{"formula": "ordered W₀.₅Mo₀.₅Te₂", "sg": "P6̄m2, No. 187", "case": "+3% equibiaxial strain in (0001)", "xc": "rev-vdW-DF2", "minimum optical phonon frequency ω_min at the Γ point (imaginary modes negative) [cm^-1]": 23.45}
{"formula": "FeNi", "sg": "R3̄m, No. 166", "case": "+1.5% equibiaxial strain in (0001)", "measured": "unstrained Fe0.5Ni0.5 (alloy, Fm-3m): saturation moment per atom = 1.69 μB (experimental value quoted from Swartzendruber et al.)", "xc": "GGA-PBE", "magnetic moment [Bohr magnetons per atom]": 1.58}